Ga2S2Te [Cc] (-3% uniaxial strain along [100]) was studied in GW (G0W0 from PBEsol), where its calculated minimum direct band gap equals 2.718 eV. Within SOGGA, the strontium iridium hydride Sr2IrH5 [I4mm] is found to have a calculated minimum direct band gap of 0.656 eV. Within r²SCAN, BaCa2P2 [P-3m1] is found to have a calculated minimum direct band gap of 1.822 eV. Within r²SCAN, the strontium lead tin oxide SrPbSn2O6 [R3] is found to have a calculated minimum direct band gap of 3.186 eV. When MgWO4 (P2/c) is measured, the optical gap is 4.17 eV (at an unstated temperature, by ultraviolet–visible spectroscopy, on a sample made by solid-state reaction). monoclinic magnesium tungstate was studied in DD-RSH-CAM, where its calculated minimum direct band gap equals 6.015 eV. Ga4AlBN6 [R3] (+2% uniaxial strain along [0001]) was studied in HSE, where its calculated minimum direct band gap equals 3.859 eV. HfZrS3Se [Pm] was studied in DSH, where its calculated minimum direct band gap equals 1.898 eV. Within HSE03, the rubidium copper telluride RbCuTe [P6_3/mmc] is found to have a calculated minimum direct band gap of 1.331 eV.